Computed values

compound & symmetry & case & method & remark & mean atomic volume [A^3/atom] & lab value \\
\hline
Sc$_{3}$BSn & Pm-3m & - & DFT (PBEsol) & - & 20 & volume = 19.10 Å³/atom (diffraction) \\
CsAgBr$_{2}$ & P4/nmm & - & PBEsol+D3(BJ) & - & 32 & CsAgBr2 (Cmcm): volume = 33.86 Å³/atom (diffraction) \\
Ga$_{7}$N$_{2}$P$_{2}$As$_{3}$ & R3m & +1.5% biaxial strain in the (0001) plane & r2SCAN meta-GGA & - & 19 & - \\
1T-HfSe$_{2}$ & - & at 1.5 GPa & PET-OMat-S+D3(BJ) (machine-learned potential) & - & 23 & - \\
ordered In$_{0.75}$Al$_{0.25}$As$_{0.25}$Sb$_{0.75}$ & R3m & - & DFT (PBEsol) & - & 32 & - \\
Nb$_{4}$W & I4/m & -0.75% biaxial strain in the (001) plane & rev-vdW-DF2 & - & 17 & - \\
ZnSb$_{2}$Se & R3m & - & rVV10 & - & 30 & - \\
TiCoGe & P-62m & - & BEEF-vdW & doubtful & 14 & - \\
zircon-type GdVO$_{4}$ & - & - & SOGGA & - & 14 & volume = 13.86 Å³/atom (293 K, diffraction) \\
PbGe3 & P-4m2 & - & OFR2 & - & 27 & - \\
MgBe$_{2}$Zn$_{2}$S$_{5}$ & R3m & - & DFT (PBEsol) & - & 18 & - \\
ordered GeS$_{0.2}$Se$_{0.6}$Te$_{0.2}$ & R3m & at 6 GPa & HSEsol+SOC & - & 20 & - \\